Calculated properties

| compound | symmetry | measured | method | volume after relaxation with a machine-learning interatomic potential instead of DFT [Å^3/atom] | formation energy from a machine-learning potential on its own relaxed structure without DFT relaxation [eV per atom] | energy relative to competing phases from a machine-learning potential, on a geometry optimized with the potential but not with DFT [meV atom⁻¹] |
|---|---|---|---|---|---|---|
| CaIr$_2$SiB | I4mm | - | a learned potential, on a structure that the potential relaxed and DFT didn't | 14.68 | -0.679 | 89 |
| Li$_3$Si | Fm$\bar{3}$m | - | a learned potential, on a structure that the potential relaxed and DFT didn't | 14.35 | -0.213 | 56 |
| BaIn4Te | Cmmm | - | a learned potential, on a structure that the potential relaxed and DFT didn't | 31.02 | -0.641 | 57 |
| Li$_4$Mg$_2$B$_6$H$_3$ | P$\bar{3}$m1 | - | a learned potential, on a structure that the potential relaxed and DFT didn't | 9.17 | -0.226 | 80 |
| IrBeAl | Cmcm | - | a learned potential, on a structure that the potential relaxed and DFT didn't | 12.89 | -0.594 | 202 |
| Ba$_8$Cd | I4/mmm | - | a learned potential, on a structure that the potential relaxed and DFT didn't | 55.96 | -0.058 | 18 |
| MgPt$_4$InSi | P4/mmm | - | a learned potential, on a structure that the potential relaxed and DFT didn't | 15.65 | -0.633 | 59 |
| BeP2O6 | C2221 | BeP2O6 (P21/c): volume = 11.51 Å³/atom (diffraction) | a learned potential, on a structure that the potential relaxed and DFT didn't | 13.57 | -2.632 | 16 |
| BaIn2Se4 | Pnma | - | a learned potential, on a structure that the potential relaxed and DFT didn't | 26.13 | -1.189 | 66 |
| Li$_2$Be$_3$Si | Cmcm | - | a learned potential, on a structure that the potential relaxed and DFT didn't | 10.98 | -0.001 | 146 |
| BaPbF$_6$ | I4/m | BaPbF6 (R-3m): volume = 15.08 Å³/atom (diffraction) | a learned potential, on a structure that the potential relaxed and DFT didn't | 14.80 | -2.798 | 67 |
| Li$_2$Si$_6$O$_{13}$ | Cc | - | a learned potential, on a structure that the potential relaxed and DFT didn't | 13.60 | -3.075 | 26 |